r2SCAN gives the (001) surface plane of CsCu2PaSe4 (C2/m, #12) (remark: may be polar) a surface energy σ of 0.42 J m-2.
Experimentally, O9V5 (P-1) has a formation enthalpy of -3393 kJ/mol (powder, 298.15 K, combustion calorimetry). r2SCAN gives O9V5 (P-1, #2) a ΔEf of -2.57 eV atom⁻¹.
the study of a defect (r²SCAN, against HSE06's band edges) gives Cu vacancy in LaCu3S3 (Pnma) a defect formation energy at mid-gap under the most favorable growth conditions of -0.70 eV.
r2SCAN gives Ag3LaO6 (P21/m, #11) a ΔEf of -1.04 eV atom⁻¹.
r²SCAN0 gives Mg15PtO16 (P42/mmc) a total magnetic moment per atom of 0.00 μB per atom.
r2SCAN gives CaLuYO4 (Pnma) a ΔEf of -3.64 eV atom⁻¹.
HSE06 gives wurtsalt N2ZnZr a calculated minimum direct energy gap of 3.96 eV, a calculated band gap including spin-orbit coupling of 3.23 eV, a crystallographic density Dx of 6.26 g/cm^3 and an energy above the convex hull of competing phases of -37 meV/atom.
an estimate of Ce³⁺'s light (PBEsol ΔSCF and a learned potential's force constants) predicts that Li4N6Si2Sr3 (Cm, #8) has an estimated Stokes shift of the Ce³⁺ emission of 0.40 eV and an estimated spectral width of each of the two luminescence bands of trivalent cerium at room temperature of 263 meV.
In the lab, InSe (P-6m2) shows a band gap of 1.31 eV (4 K, near-band-edge photoluminescence peak). HSE06 gives ε-InSe a calculated band gap of 0.99 eV.
r2SCAN gives AlHfO6Ta (Pbcn, #60) a calculated band gap of 4.20 eV.
r2SCAN gives Ir2O12Y5 (C2/m, #12) an atomic volume of 13.2 A^3/atom.
r2SCAN gives Ca3O16Sc8Th (P21, #4) a total magnetic moment per atom of 0.00 μB per atom.
r2SCAN gives Bi2MgO6 (Pbcn) a bulk modulus of 137 GPa.
r²SCAN+rVV10 gives ThO (Fm-3m) a ΔEf of -2.89 eV atom⁻¹.
r2SCAN predicts that AgScCl4 (Cmmm) has a crystallographic density Dx of 3.25 g/cm^3, an energy above the convex hull of competing phases of 28 meV/atom and a cohesive energy per atom of 3.83 eV atom⁻¹.
r2SCAN predicts that CdO2Rb2 (P2/c, #13) has a ΔEf of -1.22 eV atom⁻¹.
r2SCAN gives Ga4YZr (I-4m2, #119) an atomic volume of 19.1 A^3/atom.
HSE06 gives PbS4Sr (P4/nbm, #125) a calculated band gap of 1.88 eV.
r2SCAN gives Al2CuGa2Ge8Li3N16 (P1, #1) a G of 103 GPa.
r²SCAN+rVV10 predicts that Mg3Te4Tl2 (P-3m1, #164) has a crystallographic density Dx of 6.26 g/cm^3, an energy above the convex hull of competing phases of 47 meV/atom, a cohesive energy per atom of 2.99 eV atom⁻¹ and a DOS(EF) of 0.04 per eV per atom.
r2SCAN gives S16V11 (P-1, #2) a total magnetic moment per atom of 0.34 μB per atom.
band alignment in G0W0 (on r²SCAN's bands) predicts that the (010) surface plane of ordered Ga1.5Al0.5O3 (Pna21, #33) (remark: about 0.5 eV less on a face of like energy) has a G₀W₀ ionisation potential (IP) of 9.78 eV and a G0W0 electron affinity of the most stable surface of 4.06 eV.
As measured, Ti2O (hexagonal, P-3m1) has a density of 5 g/cm³ (X-ray density). r2SCAN gives Ti2O (Pnnm) (no spin) a crystallographic density Dx of 5.14 g/cm^3, a cohesive energy per atom of 6.04 eV atom⁻¹ and a DOS(EF) of 0.289 per eV per atom.
r2SCAN predicts that Ir2OsTa (Cmcm, #63) has a calculated band gap of 0.00 eV.
HSE06 gives Cr2GaO6Rh (Pna21, #33) a calculated band gap of 3.44 eV.
r²SCAN+rVV10 predicts that the (0001) surface plane of AlAsO3 (P6322, #182) has an ionization energy of 6.08 eV.
the study of a defect (r²SCAN+rVV10, along one configuration coordinate) predicts that the point defect As_Se in Br4Ge2Se4Si (P2221, #17) has a room-temperature linewidth of the acceptor emission band of 0.38 eV and a Huang-Rhys factor of the defect of 21.8.
the study of adsorption in HSE06+D4 (starting from r²SCAN+rVV10's structures) predicts that the (011) surface of Rb3VTeSe3 (Pnma) (slab: large) has an E_ads(H) from HSE06+D4 of -0.02 eV.
r2SCAN gives BaCu2Si2 (I4/mmm) a ΔEf of -0.26 eV atom⁻¹.
r²SCAN+U gives La7Mo8O24 (P1) a crystallographic density Dx of 6.69 g/cm^3 and an energy above the convex hull of competing phases of 30 meV/atom.
r2SCAN gives NiPt2Rh2 (I4/mmm, #139) an atomic volume of 13.8 A^3/atom.
r²SCAN+D4 gives the (10-11) surface plane of 1T-MoS2 (remark: perhaps lowered by a distortion) a surface energy σ of 0.29 J m-2.